First-principles data

| Compound | Symmetry | System | Functional | Remark | Average volume per atom [Å³ per atom] | experiment |
|---|---|---|---|---|---|---|
| Ta7Fe6B2C6 | P6/m, #175 | - | DFT (PBE) | - | 11 | - |
| Ti3Ta2VN6 | Amm2, #38 | - | r2SCAN meta-GGA | - | 10 | - |
| copper gallium oxide | R3m, #160 | - | DFT (PBEsol) | - | 12 | CuGaO2 (R-3m): volume = 11.32 Å³/atom (diffraction) |
| In2NSb | R-3m, #166 | - | PET-OMat-S (machine-learned potential) | doubtful: it relaxed to a cell whose proportions differ from the given one's by over 8% | 21 | - |
| NaCuMgTe2 | P-4m2, #115 | - | DFT (PBEsol) | - | 27 | - |
| aluminum sulfide | Cc, #9 | - | DFT (PBE) | - | 23 | - |
| ordered Hf0.25Ti0.75O2 | Cmmm, #65 | biaxial ε∥ = +0.75%, (010) plane | GFN1-xTB (tight binding) | - | 10 | - |
| Li8GeO6 | R-3, #148 | - | rigid-ion Morse (force field) | - | 8 | Li8GeO6 (P63cm): volume = 9.37 Å³/atom (diffraction) |
| GeBi3InTe7 | P3m1, #156 | under 1 GPa pressure | r2SCAN+rVV10 | - | 32 | - |
| h-TiAl2 | - | - | DFT (PBEsol) | - | 16 | volume = 16.09 Å³/atom (diffraction) |
| Ga6Al2NP7 | Pm, #6 | biaxial ε∥ = -1.6%, (100) plane | DFT (PBE) | - | 19 | - |
| TaCuCo2 | P4/mmm, #123 | - | DFT (PBEsol) | - | 12 | - |